HSE06@PBE gives LiCdPO4 (space group I-4) (+1.6% biaxial strain in the (110) plane, other dimensions held) a calculated band gap of 4.72 eV.
HSE06 predicts that HfZrGeO6 (space group P3m1) has a calculated band gap of 3.29 eV.
HSE06 predicts that cubic K2AuSbCl6 (space group Fm-3m) has a calculated band gap of 0.88 eV.
HSE06@PBE gives monoclinic MgZn2O3 (space group Cm) (Cm-type order, 50% pairs of dissimilar atoms) a calculated band gap of 3.39 eV. Measurements on MgZn2O3 (alloy, P63mc) find a band gap of 3.99 eV (film, optical transmission).
HSE06@PBE gives cubic ordered Ge2.5Si0.5N4 (space group F-43m) a calculated band gap of 3.17 eV.
PBE gives monoclinic IrPt3Si4 (space group Pm) (+3% [001]/[010] shear strain) a calculated band gap of 0.00 eV.
GLLB-SC predicts that monoclinic ordered Ga0.25Al0.75As (space group Cm) has a calculated band gap of 1.84 eV. Experiment gives Ga0.25Al0.75As (alloy, F-43m) a band gap of 2.0 eV (300 K, indirect, Schottky barrier photoresponse).
PBE predicts that rhombohedral Mo4CoNi (space group R-3m) has a calculated band gap of 0.00 eV.
HSE06@PBE gives tetragonal HfZrSi2O8 (space group I-4m2) (biaxially strained by -3% in the (001) plane) a calculated band gap of 7.16 eV.
GW (G₀W₀@PBE) gives tetragonal Ga3PAs2 (space group I-4m2) a calculated band gap of 1.37 eV.
HSEsol gives a 2D slab of Bi2Te3 a calculated band gap of 1.31 eV.
WC predicts that cubic NbZn2 (space group Fd-3m) (using the ZrZn2 cell parameters) has a calculated band gap of 0.00 eV.
WC gives AuScSn2O6 (space group Pmm2) a calculated band gap of 0.54 eV.
PBE0 predicts that trigonal Ga2AlAs2Sb (space group P3m1) has a calculated band gap of 1.05 eV.
revPBE+D3 predicts that hexagonal PbSiC2 (space group P63mc) has a calculated band gap of 0.78 eV.
PBE gives rhombohedral PdCoOS (space group R3m) (biaxially strained by +1% in the (11-20) plane) a calculated band gap of 0.00 eV.
r2SCAN gives orthorhombic NbMoCo (space group Ima2) a calculated band gap of 0.00 eV.
LDA predicts that monoclinic IrPtSi2 (space group P21/m) (biaxially strained by +2% in the (010) plane) has a calculated band gap of 0.00 eV.
WC gives orthorhombic Ta2O5 (space group Pmmn) (biaxially strained by -1% in the (100) plane) a calculated band gap of 1.93 eV. When unstrained Ta2O5 (phase not stated) is measured, the band gap is 3.9 eV.
PBE predicts that trigonal HfGe2SiO8 (space group P3) (biaxially strained by -1.2% in the (0001) plane) has a calculated band gap of 3.64 eV.
PBEsol+D3(BJ) gives monoclinic SnCuO2 (space group Pm) a calculated band gap of 0.00 eV.
HSE06 gives tetragonal KScZr2O6 (space group P4/mmm) (using the KScTi2O6 cell parameters) a calculated band gap of 3.28 eV.
PBE predicts that WC-type TaN has a calculated band gap of 0.00 eV. Experiment gives TaN (ε, hexagonal, P-62m) a band gap of 0 eV (a metal, no gap).
HSE06@PBE predicts that α-NaOH (space group Cmcm) (+4.5% biaxial strain in the (001) plane, other dimensions held) has a calculated band gap of 4.49 eV.